Calculations on orthorhombic WNbFe [Imma] with PET-OMat-S (machine-learned potential) yield a bulk modulus of 206 GPa.

Calculations on monoclinic hafnium zirconate [Pc] (+0.5% biaxial strain in the (001) plane) with r2SCAN yield a volume of 11.3 Å³ per atom.

With PBEsol, we obtain for tetragonal Cd₃ZnSe₄ [P4̄m2] a volume of 26.7 Å³ per atom.

With r2SCAN50, we obtain for rhombohedral GeSiC₂ [R3m] a calculated band gap of 3.39 eV.

With PET-MAD-S 1.6 (machine-learned potential), we obtain for monoclinic Sn₅Pb₃Si₂ [Cm] a lowest optical phonon at the zone centre (negative if imaginary) of 16.70 cm⁻¹.

With r2SCAN+D3(BJ), we obtain for monoclinic Ag₃ScIn₂Te₆ [C2] a mean electron mass of 0.30 electron masses.

Calculations on trigonal Hf₃V₃C₂N₄ [P3m1] with HSE06 yield a volume of 10.2 Å³ per atom.

Calculations on monoclinic Ga₄Sb₃As [Cm] with MACE-MPA-0 (machine-learned potential) yield a highest zone-centre vibration of the computed cell of 219.7 cm⁻¹ and an energy of mixing from GaAs and GaSb in the P63mc structure of 20.47 meV/atom.

Calculations on MgCd2HgTe4 [P-42m] with HISS yield an energy of mixing from MgCd3Te4 and MgHg3Te4 in the P-43m structure of 1.421 meV/atom.

With PBEsol+DMFT, we obtain for orthorhombic TaNb₂Cr₂Mo [Cmmm] a calculated band gap of 0.00 eV.

Calculations on tetragonal Rh₂ZnIn [P4/mmm] (-2% biaxial strain in the (110) plane) with PBEsol yield a lowest optical phonon at the zone centre (negative if imaginary) of 127.3 cm⁻¹.

With r2SCAN, we obtain for rhombohedral Zn₄STe₃ [R3m] a lattice constant a of 4.206 Å, a lattice constant c of 41.12 Å, a density of 5.348 g/cm³ and a mean distance to the nearest neighbour of 2.526 Å.

With r2SCAN, we obtain for LaZrCo2Ge2 [P-3m1] a lowest optical phonon at the zone centre (negative if imaginary) of 101.2 cm⁻¹.

Calculations on tetragonal aluminium monoxycarbide [P4̄m2] (+1% biaxial strain in the (001) plane) with r2SCAN yield a lowest optical phonon at the zone centre (negative if imaginary) of 313.3 cm⁻¹, a mean lattice thermal conductivity at 300 K of 49.80 W/(m K), a lattice thermal conductivity across the c axis at 300 K of 57.08 W/(m K), a lattice thermal conductivity along the c axis at 300 K of 35.23 W/(m K) and a mean lattice thermal conductivity at 300 K with a single isotope of each element of 49.90 W/(m K).

With r2SCAN, we obtain for orthorhombic Zn₃STe₂ [Cmc2₁] a mean electron mass of 0.14 electron masses.

With PET-OMAD-S (machine-learned potential), we obtain for MoO3 [Pbcm] a volume of 14.0 Å³ per atom. Experimentally, MoO3 (Pnma) has a volume of 12.69 Å³/atom (diffraction).

Calculations on cubic zinc dioxide (+3% biaxial strain in the (001) plane) with HSE06 yield a lowest optical phonon at the zone centre (negative if imaginary) of 121.6 cm⁻¹.

With PET-OMAD-S+D3(BJ) (machine-learned potential), we obtain for monoclinic HfZrTiS₆ [Cm] (+2.4% uniaxial strain along [010]) a lowest optical phonon at the zone centre (negative if imaginary) of 61.12 cm⁻¹.

With TPSS, we obtain for orthorhombic IrW₃O₈ [Immm] a calculated band gap of 0.00 eV.

Calculations on InGaAl2N4 [R3m] (-3.6% biaxial strain in the (0001) plane, other dimensions held) with optB88-vdW yield a calculated smallest direct gap of 1.181 eV.

Calculations on tetragonal Ba₄Zn [I4/m] with optB88-vdW yield a volume of 49.4 Å³ per atom.

With r2SCAN+D3(BJ)-ATM, we obtain for RhPdZnGa [P4mm] a resistivity times mean free path, ρλ (along c) of 20.18 10⁻¹⁶ Ω m².

With HSE12, we obtain for monoclinic Ba₃Zn₂Sb₄ [C2/m] a volume of 33.5 Å³ per atom.

Calculations on cubic NaLaOsH₆ [F4̄3m] with PBEsol+D3(BJ) yield a lowest optical phonon at the zone centre (negative if imaginary) of 146.3 cm⁻¹, a mean electronic relative permittivity of 5.582, a long-wavelength refractive index (mean over directions) of 2.363 and a birefringence (extraordinary less ordinary index) of 0.000.